DFT results

Crystal; Symmetry; System; Theory; Result; lab value
LaH2Br; R-3m; at 6 GPa; HSE06+D3; "length of lattice vector a 3.910 Å; length of lattice vector c 29.61 Å; density 5.612 g/cm3; nearest-neighbor distance averaged over all atoms 2.462 Å; shortest H–neighbor distance in the first coordination shell 2.273 Å; maximum first-shell H–neighbour separation r_max 2.628 Å"; -
α-WP2; -; (100)-plane biaxial strain: +3%; r²SCAN; "length of lattice vector a 8.448 Å; length of lattice vector b 3.285 Å; length of lattice vector c 7.699 Å; density 8.867 g/cm3; nearest-neighbor distance averaged over all atoms 2.402 Å; shortest P–neighbor distance in the first coordination shell 2.196 Å"; "WP2 (alpha, monoclinic OsGe2-type, C2/m): a = 8.49, b = 3.162, c = 7.456 Å (single crystal, single-crystal X-ray diffraction, on the paper's own axes); unstrained WP2 (α, C2/m): density = 9.3 g/cm³"
2-MnP4; -; -; r²SCAN; "length of lattice vector a 5.096 Å; length of lattice vector b 5.815 Å; length of lattice vector c 5.842 Å; density 4.095 g/cm3; nearest-neighbor distance averaged over all atoms 2.207 Å; average distance d_avg from P to the 4 nearest atoms 2.244 Å"; a = 5.861, b = 5.104, c = 5.836 Å (diffraction, on the paper's own axes), density = 4.065 g/cm³ (triclinic 2-layer (2L), 298 K, X-ray density)
Ba4As2HBr; R-3m, #166; (0001)-plane biaxial strain: +1.5%; r²SCAN; "length of lattice vector a 4.828 Å; length of lattice vector c 42.33 Å; density 4.547 g/cm3; nearest-neighbor distance averaged over all atoms 3.257 Å; shortest Br–neighbor distance in the first coordination shell 3.551 Å; maximum first-shell Br–neighbour separation r_max 3.551 Å"; -
Sn4SiGe3; Cm; +0.5% uniaxial strain along [001]; r²SCAN; "length of lattice vector a 16.03 Å; length of lattice vector b 4.294 Å; length of lattice vector c 7.470 Å; density 5.261 g/cm3; nearest-neighbor distance averaged over all atoms 2.542 Å; shortest Sn–neighbor distance in the first coordination shell 2.619 Å"; -
LuScIn4S8; C2/m; -; GGA-PBEsol; "length of lattice vector a 13.48 Å; length of lattice vector b 7.694 Å; length of lattice vector c 7.701 Å; density 4.740 g/cm3; nearest-neighbor distance averaged over all atoms 2.569 Å; lattice parameter β (conventional cell) 124.8 deg"; -
HgZnSeS; Cc; -1.2% uniaxial strain along [010]; HSE06; "length of lattice vector a 8.230 Å; length of lattice vector b 8.131 Å; length of lattice vector c 7.076 Å; density 6.460 g/cm3; nearest-neighbor distance averaged over all atoms 2.434 Å; shortest Hg–neighbor distance in the first coordination shell 2.562 Å"; -
Pb5S2Se3; I4/mmm, #139; -; r²SCAN; "length of lattice vector a 4.315 Å; length of lattice vector c 30.47 Å; density 7.826 g/cm3; nearest-neighbor distance averaged over all atoms 3.002 Å"; -
TiF; R-3m; at 3 GPa; r2SCAN+D3(BJ); "length of lattice vector a 2.926 Å; length of lattice vector c 20.03 Å; density 4.486 g/cm3; nearest-neighbor distance averaged over all atoms 2.081 Å; shortest F–neighbor distance in the first coordination shell 2.081 Å; maximum first-shell F–neighbour separation r_max 2.081 Å"; -
La3RuZn2; P4/mmm; -0.8% biaxial strain in the (001) plane; r²SCAN; "length of lattice vector a 3.605 Å; length of lattice vector c 11.56 Å; density 7.167 g/cm3; nearest-neighbor distance averaged over all atoms 3.137 Å; shortest Ru–neighbor distance in the first coordination shell 3.084 Å; maximum first-shell Ru–neighbour separation r_max 3.084 Å"; -
AgAlS2; P-4m2, #115; -; r²SCAN; "length of lattice vector a 3.730 Å; length of lattice vector c 6.092 Å; density 3.898 g/cm3; nearest-neighbor distance averaged over all atoms 2.344 Å; shortest S–neighbor distance in the first coordination shell 2.273 Å; maximum first-shell S–neighbour separation r_max 2.555 Å"; AgAlS2 (chalcopyrite, I-42d): density = 3.94 g/cm³
TiRhNi2; I4/mmm, #139; under 4.5 GPa; r²SCAN; "length of lattice vector a 3.588 Å; length of lattice vector c 7.556 Å; density 9.156 g/cm3; nearest-neighbor distance averaged over all atoms 2.537 Å; average distance from the Ni site to its 12 nearest neighbors 2.582 Å"; -
MgPb2Se3; P-3m1, #164; -; r²SCAN; "length of lattice vector a 4.188 Å; length of lattice vector c 10.46 Å; density 7.064 g/cm3; nearest-neighbor distance averaged over all atoms 2.935 Å"; -
Ag2CdSiSTe3; Cm; -; r²SCAN; "length of lattice vector a 8.566 Å; length of lattice vector b 8.751 Å; length of lattice vector c 7.447 Å; density 5.530 g/cm3; nearest-neighbor distance averaged over all atoms 2.457 Å; lattice parameter β (conventional cell) 124.0 deg"; -
Cd2Zn3SSe4; R3m, #160; -; r²SCAN; "length of lattice vector a 4.092 Å; length of lattice vector c 50.50 Å; density 5.231 g/cm3; nearest-neighbor distance averaged over all atoms 2.454 Å"; -
AlSe; Fm-3m, #225; -; r²SCAN; "length of lattice vector a 5.446 Å; density 4.356 g/cm3; nearest-neighbor distance averaged over all atoms 2.723 Å; average distance d_avg from Al to the 6 nearest atoms 2.723 Å"; -
Mg2SnPbS2Se2; Cm, #8; -; r²SCAN; "length of lattice vector a 13.89 Å; length of lattice vector b 3.963 Å; length of lattice vector c 6.792 Å; density 5.345 g/cm3; nearest-neighbor distance averaged over all atoms 2.681 Å; lattice parameter β (conventional cell) 97.62 deg"; -
Cu2Al; Cmcm; -; r²SCAN; "length of lattice vector a 7.943 Å; length of lattice vector b 4.382 Å; length of lattice vector c 4.245 Å; density 6.926 g/cm3; nearest-neighbor distance averaged over all atoms 2.527 Å"; -
In4GaPAs4; R3m, #160; (0001)-plane biaxial strain: +3%; r²SCAN; "length of lattice vector a 4.356 Å; length of lattice vector c 51.05 Å; density 5.104 g/cm3; nearest-neighbor distance averaged over all atoms 2.584 Å; shortest Ga–neighbor distance in the first coordination shell 2.367 Å; maximum first-shell Ga–neighbour separation r_max 2.612 Å"; -
CuAlS2; P63/mmc, #194; under uniaxial strain of -1.2% in the [11-20] direction; r²SCAN; "length of lattice vector a 3.535 Å; length of lattice vector c 13.68 Å; density 3.496 g/cm3; nearest-neighbor distance averaged over all atoms 2.199 Å; shortest S–neighbor distance in the first coordination shell 2.132 Å; maximum first-shell S–neighbour separation r_max 2.132 Å"; unstrained CuAlS2 (chalcopyrite, I-42d): density = 3.47 g/cm³
black P; -; under uniaxial strain of -0.75% in the [100] direction; r2SCAN+D3(BJ); "length of lattice vector a 3.271 Å; length of lattice vector b 10.62 Å; length of lattice vector c 4.466 Å; density 2.651 g/cm3; nearest-neighbor distance averaged over all atoms 2.201 Å; shortest P–neighbor distance in the first coordination shell 2.201 Å"; "P (oC8, Cmce): a = 3.32 Å (on the paper's own axes); unstrained P (black, orthorhombic, Cmce): density = 2.7 g/cm³"
CaAg3Ga2; Cmmm, #65; (001)-plane biaxial strain: -2%; r²SCAN; "length of lattice vector a 5.195 Å; length of lattice vector b 9.555 Å; length of lattice vector c 4.575 Å; density 7.357 g/cm3; nearest-neighbor distance averaged over all atoms 2.743 Å; shortest Ag–neighbor distance in the first coordination shell 2.719 Å"; -
Al5P3As2; Imm2, #44; under 2 GPa; r²SCAN; "length of lattice vector a 3.899 Å; length of lattice vector b 19.48 Å; length of lattice vector c 5.508 Å; density 2.998 g/cm3; nearest-neighbor distance averaged over all atoms 2.370 Å; shortest As–neighbor distance in the first coordination shell 2.420 Å"; -
Pd2AuZn; Cmmm, #65; -; GGA-PBEsol; "length of lattice vector a 4.117 Å; length of lattice vector b 4.130 Å; length of lattice vector c 6.916 Å; density 13.42 g/cm3; nearest-neighbor distance averaged over all atoms 2.635 Å; average distance d_avg from Au to the 12 nearest atoms 2.845 Å"; -